First-principles data

[DFT (r2SCAN)] zinc silicate in I-42m, tetragonal: effective mass of electrons = 0.37 m0
[DFT (r2SCAN)] CsRbAuP in P21/m: avg. distance from Rb to its 15 NNs = 3.898 angstrom
[DFT (LDA)] Ag3In in P6_3/mmc, hexagonal: electronic DOS in a window of about ±0.2 eV centered on the Fermi energy = 0.309 states/eV per atom
[hybrid DFT (HSE06)] CN in Pnnm, +1% biaxial strain in the (010) plane: calculated band gap = 5.21 eV
[SG4] YScAu4 in C2/m, monoclinic: calculated band gap = 0.00 eV
[DFT (r2SCAN)] Mg2CdTeO6 in R3, rhombohedral (remark: doubtful): direction-averaged hole mass mh (harmonic mean) = 1.951 m0
[WC] NaCl-type indium(III) phosphide (remark: doubtful): electronic DOS in a window of about ±0.4 eV centered on the Fermi energy = 0.508 states/eV per atom
[DFT (LDA)] manganese metasilicate in Pmma, orthorhombic (remark: not the ground state): largest local magnetic moment (spin contribution) = 3.946 μ_B
[DFT-PBEsol] Cu3AgIn in Cm, monoclinic, at 20 GPa: wavenumber of the lowest-lying optical phonon at the Brillouin zone centre (negative if imaginary) = 125.4 cm^-1
[optPBE-vdW] Rb2InScS4 in P2/m, monoclinic: V/N = 25.5 Å3/atom
[hybrid DFT (HSE06)] beta-cobalt pyroarsenate, at 10 GPa (remark: without LO-TO splitting): highest-frequency Γ mode without LO–TO splitting = 1081 cm^-1
[hybrid DFT (HSE06)] Ca2Zn3CdSe4Te2 in P1: calculated band gap = 2.16 eV
[DFT-PBEsol] β-cristobalite silicon dioxide in I-42d, tetragonal, [110]–[001] shear strain: +3%: wavenumber of the lowest-lying optical phonon at the Brillouin zone centre (negative if imaginary) = 126.2 cm^-1
[PET-OMat-S+D3(BJ) (machine-learned potential)] Ba2SeH2 in I4/mmm, +0.5% biaxial strain in the (100) plane: E_strained − E_unstrained = 0.287 meV per atom, average in-plane normal stress (+ tensile, − compressive) = 0.387 GPa
[DFT (r2SCAN)] SrMg2Zn2Ga2 in R-3m: electronic DOS in a window of about ±0.2 eV centered on the Fermi energy = 0.247 states/eV per atom
[PET-MAD-S 1.6 (machine-learned potential)] InAl3PAs3 in Pmm2, orthorhombic, -2% [010] uniaxial strain: V/N = 23.3 Å3/atom
[r2SCAN+D3(BJ)] AuC2N3 in Cmcm, orthorhombic, +2.4% isotropic strain within the (001) plane (remark: without LO-TO splitting): highest-frequency Γ mode without LO–TO splitting = 2432 cm^-1
[hybrid DFT (HSE06)] Zr2Sn in I4/mmm, tetragonal: compression modulus = 114 GPa
[MS2] Ti3NiRh2 in P4/mmm: electronic DOS in a window of about ±0.2 eV centered on the Fermi energy = 1.171 states/eV per atom
[DFT (r2SCAN)] Ca3LaAl8 in P3m1, trigonal: electronic DOS in a window of about ±0.4 eV centered on the Fermi energy = 0.484 states/eV per atom
[hybrid DFT (HSE06)] TiTa4 in R-3m, rhombohedral, -1.2% isotropic strain within the (0001) plane: calculated band gap = 0.00 eV
[DFT (r2SCAN)] Pb3Hg2SeTe4 in R-3m, rhombohedral: heat of formation = -0.32 eV/atom
[r2SCAN+SOC] molybdenum mononitride in R3m, rhombohedral, lattice parameters set to TiN values: electronic DOS in a window of about ±0.2 eV centered on the Fermi energy = 0.394 states/eV per atom, average vF = 5.793 10⁵ m/s
[DFT-PBEsol] AuGaSe2 in C2, monoclinic: effective mass of electrons = 0.29 m0
[vdW-DF2] NaInS2 in R-3m, rhombohedral: V/N = 23.4 Å3/atom; vs measured: volume = 20.76 Å³/atom (diffraction)
[rSCAN] Pb3HgS3Te in Pmm2, orthorhombic: V/N = 28.5 Å3/atom
[DFT-PBEsol] TiV2MoO6 in R3, rhombohedral, under biaxial strain of +2.4% in the (11-20) plane, other dimensions fixed (remark: doubtful; without LO-TO splitting): highest-frequency Γ mode without LO–TO splitting = 572 cm^-1
[DFT-PBEsol] MgCd2S2Se in Imm2, at 3 GPa (remark: without LO-TO splitting): highest-frequency Γ mode without LO–TO splitting = 366 cm^-1
[SevenNet-l3i5 (machine-learned potential)] Ru4Al3In9 in P1, triclinic, +2.4% isotropic strain within the (001) plane: wavenumber of the lowest-lying optical phonon at the Brillouin zone centre (negative if imaginary) = 32.65 cm^-1
[PBEsol+U] Eu2PdPtGe6 in Amm2, orthorhombic: electronic DOS in a window of about ±0.4 eV centered on the Fermi energy = 0.328 states/eV per atom, spin polarisation near the Fermi level = 3.20 %, largest local magnetic moment (spin contribution) = 6.718 μ_B
[hybrid DFT (HSE06)] c-boron nitride, +2.4% [001] uniaxial strain: V/N = 5.9 Å3/atom; vs measured: unstrained BN (F-43m): volume = 5.91 Å³/atom (diffraction)
[DFT-PBEsol] ZrPd3 in I4/mmm, tetragonal: bulk resistivity at room temperature = 9.9 micro-ohm cm